monoclinic Lu₃Ag₂AuO₆ (C2/m) was studied in DFT (r2SCAN), where its net magnetic moment equals 0.00 μB per atom.
Within r2SCAN+rVV10, Tl3VO4 (I-43m) is found to have a density of 8.15 g/cm³, an energy above competing phases of 78 meV/atom and a cohesive energy of 4.54 eV/atom.
Within hybrid DFT (HSE06), tetragonal ThHfN₂Te (I4mm) is found to have a calculated band gap of 1.23 eV.
hexagonal ZrBeSi (P6₃/mmc) was studied in DFT (PBEsol), where its phonon-limited resistivity at 300 K along the best direction equals 13.54 μΩ cm, its ratio of the highest to the lowest resistivity by direction equals 1.14, its phonon-limited resistivity at 77 K by Ziman's formula equals 1.27 μΩ cm, its rise of the phonon-limited resistivity with temperature at 300 K equals 0.43 % per K, its Drude lifetime of the electrons at 300 K equals 46.1 fs and its plasma energy in PBEsol equals 2.68 eV.
K2Hg6S7 (P-421m) was studied in DFT (r2SCAN), where its volume equals 26.6 Å³ per atom.
orthorhombic Ba₂HOI (Cmme) was studied in r2SCAN+rVV10, where its density equals 4.96 g/cm³, its energy above competing phases equals -36 meV/atom and its cohesive energy equals 4.28 eV/atom.
Within DFT (r2SCAN), tetragonal LiHCl₂ (P4̄2₁m) is found to have a density of 1.71 g/cm³ and a cohesive energy of 2.92 eV/atom.
orthorhombic Rh₄IrGe₃ (Pbam) was studied in a learned potential, quasi-harmonic to first order, on a structure that the potential relaxed and DFT didn't, where its thermal expansion along c at 300 K by a learned potential equals 16.9 10⁻⁶/K.
Within phonons alone in PBEsol, at 300 K, BaPd2Ge (P63/mmc) is found to have a mean free path of electrons at 300 K of 5.6 nm.
rhombohedral Ca₄NiO₆ (R3̄c) was studied in a learned potential, at 300 K with vibrations, on a structure that the potential relaxed and DFT didn't, where its volume at 300 K with vibrations by a learned potential equals 12.16 Å³ per atom.
Within r2SCAN, static, by perturbation theory, cubic SrLuTcH₆ (F4̄3m) is found to have a powder-averaged static d of 18.07 pm/V and a largest static d for like polarisations of 24.69 pm/V.
orthorhombic Li₂Al (Cmcm) was studied in r2SCAN+rVV10, where its highest plasma frequency of any direction equals 5.96 eV and its difference between the highest and the lowest plasma frequency equals 1.34 eV.
hexagonal CaCd₂ (P6₃/mmc) was studied in PBEsol with the coupling to phonons, where its Sommerfeld coefficient γ equals 4.13 mJ/(mol K²).
Within r2SCAN+rVV10, tetragonal TlAuBr₄ (I4/mcm) is found to have a field gradient Vzz at Br of 58.93 10²¹ V/m², an asymmetry η of the gradient at Br of 0.27, a quadrupole resonance frequency of ⁷⁹Br of 222.5 MHz and a quadrupole coupling of ⁷⁹Br of 439.9 MHz.
hexagonal Tl₃PO₄ (thallous phosphate) (P6₃) was studied in DFT (r2SCAN), where its hydrostatic piezoelectric coefficient equals 12.5 pC/N, its largest piezoelectric shear coefficient equals 5.2 pC/N and its largest coupling of a shear thickness vibration equals 0.4 %.
Within DFT (r2SCAN), tetragonal SnF₂ (stannous fluoride) (P4₂/mnm) is found to have a volume of 19.0 Å³ per atom. In the lab, SnF2 (P212121) shows a volume of 18.11 Å³/atom (diffraction).